DFT results

compound & symmetry & case & functional & remark & top zone-centre optical mode [cm^-1] & expt. \\
\hline
Ag2ScInBr6 & R3, rhombohedral & - & optPBE-vdW & without LO-TO splitting & 208 & - \\
Hg3ZnSeTe3 & Pmm2, orthorhombic & - & DFT (PBEsol) & without LO-TO splitting & 181 & - \\
ScGa2 & Cmcm, orthorhombic & - & DFT (PBEsol) & without LO-TO splitting & 272 & - \\
BaW2O6 & C2/m, monoclinic & - & PET-MAD-S 1.6 (machine-learned potential) & without LO-TO splitting & 765 & - \\
VMoNbC3 & Imm2, orthorhombic & - & DFT (PBEsol) & without LO-TO splitting & 662 & - \\
Te & P3221 & - & DFT-LDA & without LO-TO splitting & 168 & Te (crystalline tellurium, P3121): highest zone-centre phonon = 142 cm⁻¹ (Raman scattering) \\
PdCuBiO & P4/nmm & - & DFT (r2SCAN) & without LO-TO splitting & 538 & - \\
MoNiAl2 & P4/mmm, tetragonal & - & HISS & doubtful: differences from other cells or methods may come from unequal k-meshes, smearings or other settings; without LO-TO splitting & 410 & - \\
PSeCl & P3m1, trigonal & - & rVV10 & without LO-TO splitting & 363 & - \\
Nb4Mo3Pt & Pmmm, orthorhombic & - & DFT (r2SCAN) & without LO-TO splitting & 255 & - \\
Ag4TiTe3S & Cm & - & DFT (r2SCAN) & without LO-TO splitting & 371 & - \\
α-GaN & - & +3% biaxial strain parallel to (10-10), zero out-of-plane strain & WC & without LO-TO splitting & 617 & unstrained GaN (P63mc): highest zone-centre phonon = 692 cm⁻¹ (300 K, inelastic x-ray scattering) \\
In3Al2P2As3 & R3m & -1% biaxial strain in the (0001) plane & PET-OMat-S+D3(BJ) (machine-learned potential) & without LO-TO splitting & 440 & - \\
Rb2SnBr6 & I4/m & - & DFT (r2SCAN) & without LO-TO splitting & 212 & - \\
Ca2OPo & P4/nmm, tetragonal & - & DFT (r2SCAN) & without LO-TO splitting & 411 & - \\
MgY2ZrN4 & I-42m, tetragonal & - & hybrid DFT (HSE06) & without LO-TO splitting & 689 & - \\
Sc6CuAuIn4 & I4/mmm, tetragonal & (001)-plane biaxial strain: +1.5% & MACE-MPA-0 (machine-learned potential) & without LO-TO splitting & 193 & - \\
LiSeSbS & Pm, monoclinic & in the LiSeAsS lattice & DFT (r2SCAN) & without LO-TO splitting & 355 & - \\
VTaNbIr & F-43m, cubic & - & DFT (r2SCAN) & without LO-TO splitting & 235 & - \\
CoNiCuSn2 & P3m1 & +2% biaxial strain in the (11-20) plane, other dimensions held & CHGNet 0.3.0 (machine-learned potential) & without LO-TO splitting & 182 & - \\
Ca3Ta2O8 & R-3m & - & DFT (PBEsol) & without LO-TO splitting & 910 & - \\
TiO & P-62m & +3% biaxial strain in the (0001) plane & hybrid DFT (HSE06) & without LO-TO splitting & 555 & - \\
CsAuMgTe2 & Cmme & +3% biaxial strain in the (010) plane, other dimensions held & DFT (PBEsol) & without LO-TO splitting & 270 & - \\
NiAs-type IrSn & P63/mmc, hexagonal & - & HISS & without LO-TO splitting & 179 & - \\
Ti2WNi & P4/mmm & - & EAM (force field) & doubtful: it relaxed to a cell whose proportions differ from the given one's by over 8%; without LO-TO splitting & 260 & - \\
LiLaScCd & F-43m, cubic & - & DFT (r2SCAN) & without LO-TO splitting & 278 & - \\
VSi & Pnma, orthorhombic & - & hybrid DFT (HSE06) & without LO-TO splitting & 490 & - \\
Ga2NP & R3m, rhombohedral & (0001)-plane biaxial strain: -1.5% & SevenNet-0 (machine-learned potential) & without LO-TO splitting & 486 & - \\
LaFBrI & R3m, rhombohedral & - & HSE06+D3 & without LO-TO splitting & 280 & - \\
ZrVW & P4/nmm & - & DFT (PBEsol) & without LO-TO splitting & 281 & - \\
ZrIrPtAu & Pmmm, orthorhombic & - & DFT (r2SCAN) & without LO-TO splitting & 185 & - \\
CaMgSi & Pnma & - & DFT (r2SCAN) & without LO-TO splitting & 301 & - \\